DFT results

1. hafnium titanate (HfTiO₄) (Pc): PBE calculated smallest direct gap 2.892 eV
2. wurtzite BP (P63mc): HSE06 calculated smallest direct gap 3.643 eV [measured: BP (F-43m): smallest direct gap 4.25 eV (film, photo- and electroreflectance)]